DFT (r2SCAN) run on Heusler HfCo2Ga, neutral Vac(Hf), 32-atom supercell finished: average outward breathing displacement of the defect's nearest neighbours = -0.098 Å, largest displacement of a host atom = 0.098 Å
PET-OMat-S (machine-learned potential) run on Sc2TeSe (P63/mmc, No. 194) finished: formation energy per atom = -1.42 eV/atom
hybrid DFT (HSE06) run on TiRu2Ni2Al3 (Cm, No. 8) finished: DOS near EF (about ±0.4 eV) = 0.307 states/eV per atom
LDA+U run on CoC4N6 (P42/mnm, No. 136) finished: calculated band-gap energy = 2.31 eV
hybrid DFT (HSE06) run on Pt2Au2Cu3 (P-1, No. 2) finished: DOS near EF (about ±0.4 eV) = 0.280 states/eV per atom
vdW-DF-C09 run on BaSr8MgLa2 (Imm2, No. 44) (remark: doubtful: it includes the strain energy of another functional's geometry) finished: ΔH_mix relative to BaSr4La (Amm2) and Sr4MgLa (Amm2) = 3.286 meV atom⁻¹
DFT (LDA) run on In3GaSe2S2 (Pm, No. 6), neutral In(Ga) (next to 1 In and 3 S), relative to the pure elements, supercell of 32 atoms finished: defect formation enthalpy ΔHf = 0.05 eV
hybrid DFT (HSE06) run on Ga2SnTe(110) (I-42d, No. 122), 10.9 Å slab (remark: doubtful: it includes the strain energy of another functional's geometry) finished: surface energy = 0.46 J m-2
DFT (PBEsol) run on SrAu2P (I-4m2, No. 119) finished: formation energy per atom = -0.66 eV/atom
r2SCAN+rVV10 run on Mg3Cd3Zn2Se8 (P-4, No. 81), Hg(Cd) (site 2 of 2), sublattice concentration 1/6 finished: ΔE_sub = 1.02 eV
DFT (r2SCAN) run on Hf3ZrNi4Ga2Bi2 (C2, No. 5) finished: average volume per atom = 18.3 Å³ per atom
DFT (r2SCAN) run on Ga3AlP3Sb (R3m, No. 160), neutral Vac(P) (next to 4 Ga), 32-atom supercell finished: average outward breathing displacement of the defect's nearest neighbours = -0.524 Å, largest displacement of a host atom = 2.247 Å
hybrid DFT (HSE06) run on Ag2HgGeTeS3 (P1, No. 1) finished: calculated band-gap energy = 1.37 eV
DFT (r2SCAN) run on Hf5MoRu4(101) (P4/mmm, No. 123), 9.5 Å slab finished: work function = 3.72 eV
DFT (PBEsol) run on KCdSbCl6(11-20) (P312, No. 149), 13.7 Å slab finished: surface energy = 0.15 J m-2
PET-OMAD-S (machine-learned potential) run on BaYB12 (Fm-3m, No. 225), La(Ba), sublattice concentration 1/4 finished: ΔE_sub = 0.29 eV
DFT (PBEsol) run on SrCa3Pd4P4 (Pmm2, No. 25) finished: bulk elastic modulus = 86 GPa
PET-OMat-S (machine-learned potential) run on Y2ZrSb3 (I4/mmm), Pb substituting for Sb (next to 2 Y and 4 Zr), 1 in 15 finished: ΔE_sub = 0.96 eV
MACE-MPA-0 (machine-learned potential) run on VPd8 (I4/mmm, No. 139), Pt(Pd) (next to 10 Pd and 2 V), sublattice concentration 1/24 finished: ΔE_sub = -0.27 eV
HLE17 run on K2NaMnCl6 (I4/m), Sr substituting for K, 1 in 6 (remark: doubtful: the moment doesn't fit the electron count, so bands are partly filled on this k-mesh) finished: net spin magnetic moment per cell = 1.142 μ_B, largest on-site spin moment = 4.574 μ_B
DFT (LDA) run on Ga3AlN3As (Pm, No. 6) finished: DOS near EF (about ±0.4 eV) = 0.051 states/eV per atom
DFT (r2SCAN) run on 9R Li(0001), 14.9 Å slab finished: work function = 3.30 eV [experimental value: Li (Im-3m): work function = 2.93 eV]
GAM run on Rb4K4Ag4AsP3 (Cm, No. 8) finished: average electron effective mass = 0.30 m0
DFT (PBEsol) run on Si2CSn(100) (Fmm2, No. 42), 9.2 Å slab finished: calculated minimum vertical band gap = 0.676 eV